First-principles data

When a Ta-for-vanadium substitution (Ta_V) in mcbirneyite (copper(II) orthovanadate) (1 in 4) is calculated with HISS, the theoretical maximum gap around the Fermi energy is 3.761 eV, the theoretical energy gap between occupied and unoccupied states is 3.761 eV, the total spin magnetic moment of the cell is 6 μB and the largest local spin magnetic moment μ_spin is 0.808 μB. In the lab, undoped Cu3V2O8 (P-1) shows a band gap of 2.18 eV (powder, diffuse reflectance).